Simulation summary

We ran r²SCAN+U+rVV10 on KNaMn₂O₄ (space group P2₁/m, no. 11) and found that its computed Eg (direct) is 2.11 eV.

We ran r2SCAN on NaYTe₂ (space group R3m, no. 160) and found that its computed Eg (direct) is 2.34 eV.

When PbHgO₂ (space group C2/c, no. 15) is calculated with HSE06, the computed Eg (direct) is 2.71 eV.

We ran HSE06 on Cs₂ThCl₆ (space group P3̄m1, no. 164) and found that its computed Eg (direct) is 6.34 eV and its computed SOC-corrected band gap is 6.29 eV.

When Na₂Cu₂TiS₄ (space group P4₂/mcm, no. 132) is calculated with HSE06, the computed Eg (direct) is 2.33 eV.

When Th3Pd3Sb4 (space group I-43d) is calculated with HSE06, the computed Eg (direct) is 1.39 eV.

We ran PBE on P2O5 (space group Fdd2) and found that its computed Eg (direct) is 5.24 eV.

When Cs4NiAl3O8 (space group P-4) is calculated with r2SCAN, the computed Eg (direct) is 1.70 eV.

When CsHfO2F (space group P4/mmm) is calculated with HSE06, the computed Eg (direct) is 4.81 eV, the density is 7.76 g/cm3 and the formation energy with respect to competing phases is 272 meV/atom.

We ran HSE06 on K₂AgSb (space group Cmcm, no. 63) and found that its computed Eg (direct) is 1.94 eV.

We ran HSE06 on PtTe2 (space group P63/mmc) and found that its computed Eg (direct) is 0.76 eV. As measured, PtTe2 (1T monolayer, P-3m1) has a band gap of 0.51 eV (monolayer, film, scanning tunneling spectroscopy).

When Na₂CaSc₂S₅ (space group R3m, no. 160) is calculated with HSE06, the computed Eg (direct) is 2.08 eV.

When NaFe₂O₄ (space group P2/m, no. 10) is calculated with r2SCAN, the computed Eg (direct) is 0.77 eV.

We ran HSE06+D3 on Tl₂ZnS₄ (space group Fd3̄m, no. 227) and found that its computed Eg (direct) is 1.14 eV and its density is 6.52 g/cm3.

We ran HSE06 on Cs₄Ge₃Br₁₂ (space group R3̄m, no. 166) and found that its computed Eg (direct) is 1.06 eV.

When PtF₄ (platinum tetrafluoride) (space group Cmce, no. 64) is calculated with HSE06, the computed Eg (direct) is 1.94 eV.

We ran HSE06 on K₂PbO₃ (potassium plumbate) (space group Cmc2₁, no. 36) and found that its computed Eg (direct) is 2.75 eV.

When MgF₂ (magnesium fluoride) (space group R3̄m, no. 166) (spin-unpolarized) is calculated with PBE, the computed Eg (direct) is 6.87 eV. Experimentally, MgF2 (P42/mnm) has a band gap of 12.0 eV.

We ran r2SCAN on Bi₂S₁₁ (space group P1̄, no. 2) and found that its computed Eg (direct) is 1.38 eV.

When KMnOF₂ (space group I4/mcm, no. 140) is calculated with r2SCAN, the computed Eg (direct) is 1.57 eV.

We ran HSE06 on LaCuS₂ (space group Pa3̄, no. 205) and found that its computed Eg (direct) is 2.86 eV.

When paraelectric lithium tantalate is calculated with HSE06, the computed Eg (direct) is 4.87 eV. Measurements on LiTaO3 (R3c) find a smallest direct gap of 4.9 eV (298 K).

When Tl₂Te₃ (dithallium tritelluride) (space group C2/c, no. 15) is calculated with HSEsol, the computed Eg (direct) is 1.03 eV, the density is 8.12 g/cm3 and the formation energy with respect to competing phases is -6 meV/atom. When it is measured, the band gap is 0.7 eV (single crystal, conductivity and Hall effect). When Tl2Te3 (monoclinic, Cc) is measured, the density is 7.988 g/cm³ (X-ray density, X-ray diffraction).

When LuWO4Cl (space group P-1) is calculated with HSE06, the computed Eg (direct) is 5.06 eV.

When ZnS (zinc sulfide) (space group I4̄3d, no. 220) is calculated with HSE06, the computed Eg (direct) is 2.98 eV. Measurements on ZnS (zincblende, F-43m) find a band gap of 3.7 eV (300 K).

When Ruddlesden–Popper Sr₂FeO₃F is calculated with r2SCAN, the computed Eg (direct) is 1.98 eV.

When NaTl₂SbTe₄ (space group I4̄2m, no. 121) is calculated with HSE06, the computed Eg (direct) is 0.52 eV.

When Sr₂CuReO₆ (space group I4/m, no. 87) is calculated with r²SCANh, the computed Eg (direct) is 0.88 eV and the density is 6.91 g/cm3.

When GdReO₄I₂ (space group C222₁, no. 20) is calculated with r2SCAN, the computed Eg (direct) is 1.92 eV.

We ran HSE06 on LiMgBN2 (space group I-4m2) and found that its computed Eg (direct) is 4.69 eV.

When As₂O₃ (arsenic trioxide) (space group R3m, no. 160) is calculated with HSE06, the computed Eg (direct) is 4.40 eV. Measurements on As2O3 (monoclinic, P21/c) find a band gap of 4.0 eV.

When Ca₂NCl (calcium nitride chloride) (space group R3̄m, no. 166) is calculated with HSE06, the computed Eg (direct) is 3.56 eV and the density is 2.82 g/cm3.